compound & space group & system & functional & formation energy [eV per atom] & experiment \\
\hline
calcium rhodium antimonide Ca2Rh2Sb & C2/c, no. 15 & - & r²SCAN & -0.8 & - \\
calcium tetrafluoroberyllate (CaBeF4) & Fmm2, no. 42 & - & GGA-PBE & -3.6 & - \\
Li2Gd2GaGe & P-6m2 & - & r²SCAN & -0.5 & - \\
indium tantalum oxide InTaO3 & Pm-3m, no. 221 & - & r2SCAN+rVV10 & -2.3 & - \\
silver chromium fluoride AgCrF4 & P21/c, no. 14 & - & r2SCAN+U & -2.4 & - \\
barium copper oxide Ba4CuO5 & Cmcm, no. 63 & - & r2SCAN+rVV10 & -2.5 & - \\
ZrFe4Al8 & I4/mmm & no spin & r²SCAN & -0.2 & - \\
Yb2Al3Sn3 intermetallic & Pmmm, no. 47 & - & r²SCAN & -0.4 & - \\
magnesium ruthenium antimonide MgRu2Sb & I4/mmm, no. 139 & - & r²SCAN & -0.2 & - \\
barium magnesium beryllium phosphide Ba2MgBe3P4 & C222, no. 21 & - & r2SCAN+rVV10 & -0.9 & - \\
dysprosium(III) tungstate (Dy2W3O12) & C2/c, no. 15 & - & r²SCAN & -2.9 & formation enthalpy = -4636 kJ/mol (298 K) \\
ReOCl3 & C2/m & - & r2SCAN+rVV10 & -1.1 & - \\
Ge(TeO3)2 & P21, no. 4 & - & GGA-PBE & -1.2 & - \\
yttrium aluminum silicide YAlSi & I41md, no. 109 & - & r²SCAN & -0.7 & - \\
barium nickel fluoride BaNiF2 & Fm-3m, no. 225 & nonmagnetic calculation & GGA-PBE & -1.6 & - \\
simple hexagonal germanium & - & - & GGA-PBE & 0.2 & - \\
copper cadmium titanium oxide Cu3CdTi4O12 & Im-3, no. 204 & - & r²SCAN & -2.3 & - \\
BaPbLaFeO6 & P-1, no. 2 & - & r2SCAN+U & -2.4 & - \\
LaBi3O4Te2 & C2/m, no. 12 & - & r2SCAN+D4 & -1.6 & - \\
lanthanum beryllium nitride LaBe2N2 & I4/mcm, no. 140 & - & r²SCAN & -1.2 & - \\
tantalum molybdenum osmium phosphide TaMoOsP2 & P63mc, no. 186 & - & GGA-PBE & -0.5 & - \\
copper scandium zirconium sulfide CuScZr2S6 & P-31m, no. 162 & - & r²SCAN & -1.6 & - \\
Ni6Fe3Se4S4 & R3m, no. 160 & - & GGA-PBE & -0.4 & - \\
GdTiSbO6 & P312, no. 149 & - & r²SCAN & -2.8 & - \\
Pt9B & R3m & - & GGA-PBE & 0.0 & - \\
scandium vanadium fluoride Sc3V2F15 & P2/m, no. 10 & - & r2SCAN+U & -3.8 & - \\
Tl2CdI2Cl2 & I4/mmm, no. 139 & - & r²SCAN & -1.0 & - \\
thallium copper selenide TlCuSe2 & I-42d, no. 122 & - & GGA-PBE & -0.2 & formation enthalpy = -97.91 kJ/mol (298 K, EMF with Cu4RbCl3I2 solid electrolyte) \\
EuCu3Fe4O12 & Im-3 & - & r²SCAN & -1.5 & - \\
manganese niobium sulfide MnNb4S8 & P63/mmc, no. 194 & - & r²SCAN & -1.3 & - \\
silver barium mercury oxide Ag2BaHg2O4 & P4/nbm, no. 125 & - & GGA-PBE & -0.8 & - \\
hafnium nickel silicide Hf2Ni3Si & P63/mmc, no. 194 & - & r²SCAN & -0.7 & - \\